First-principles data

| Crystal | Symmetry | System | Theory | Remark | Result | measured |
|---|---|---|---|---|---|---|
| orthorhombic Cs2S3 (dicesium trisulfide) | Cmc21, #36 | - | DFT (PBE) | - | hole mass (harmonic mean over directions) 3.256 m_e | - |
| cubic BaTiO3 | Pm-3m | started as Pm-3m | r2SCAN+rVV10 | - | energy of formation -3.53 eV/atom | BaTiO3 (P4mm): formation enthalpy -1660 kJ/mol (298 K, Barin's thermochemical tables) |
| MAX-phase niobium gallium carbide | - | - | r2SCAN+rVV10 | doubtful: it includes the strain energy of another functional's geometry | energy of formation -0.64 eV/atom | - |
| orthorhombic PbSrZr2O6 | Pmm2, #25 | - | MACE-MPA-0+D3(BJ) (machine-learned potential) | - | volume 14.8 Å³/atom | - |
| RhCoPt2 | C2/m | -1% uniaxial strain along [001] | SevenNet-l3i5 (machine-learned potential) | - | volume 14.4 Å³/atom | - |
| wurtzite InAs | P63mc | - | DFT (LDA) | - | bulk modulus 59 GPa | InAs (F-43m): bulk modulus 58 GPa (300 K) |
| monoclinic Fe5CoNi2B8 | Pm, #6 | under uniaxial strain of +2% in the [100] direction, other dimensions fixed | MACE-MPA-0 (machine-learned potential) | - | energy relative to the unstrained cell 2.944 meV/atom; uniaxial stress, positive in tension 5.879 GPa | - |
| Pb2CrWTe6 | - | freestanding sheet | DFT (PBE) | - | net moment 0.25 μB/atom | - |
| rhombohedral InCl3 (indium(III) chloride) | R-3c, #167 | - | PBE+D3(BJ) | doubtful | hole mass (harmonic mean over directions) 1.098 m_e | - |
| tetragonal Cd4Se3Te | P4/mmm, #123 | - | rev-vdW-DF2 | - | density 6.904 g/cm³; mean distance to the nearest neighbour 2.834 Å; lattice constant a 4.107 Å; lattice constant c 11.61 Å; mean distance from the Cd site to its 6 nearest neighbours 2.904 Å | - |
| WMo2N3 | C2/m | +6.75% shear strain between [001] and [010] | DFT (PBE) | - | density of states within about 0.4 eV of the Fermi level 0.472 states/eV per atom; energy relative to the unstrained cell 32.81 meV/atom; shear stress 15.30 GPa | - |
| orthorhombic Ca2SnO4 (calcium orthostannate) | Pbam, #55 | +2.4% [100]/[010] shear strain | DFT (PBEsol) | - | mean distance to the nearest neighbour 2.154 Å; shortest distance from Ca to its first shell of neighbours 2.322 Å; longest distance from Ca to its first shell of neighbours 2.786 Å | - |
| K2NaV3F12 | R-3m | - | DFT (r2SCAN) | - | net moment 0.33 μB/atom | - |
| orthorhombic ZrO2 (zirconia) | Pca21, #29 | - | DFT (PBEsol) | doubtful | mean electron mass 1.78 m_e | - |
| tetragonal TiNbN2 | P4/mmm, #123 | - | DFT (r2SCAN) | doubtful: it includes the strain energy of another functional's geometry | energy relative to the C2/m structure 27.19 meV/atom | - |
| cubic Pd3Al | Pm-3m, #221 | - | DFT (PBEsol) | - | density 10.06 g/cm³; mean distance to the nearest neighbour 2.724 Å; lattice constant a 3.852 Å; mean distance from the Pd site to its 12 nearest neighbours 2.724 Å | - |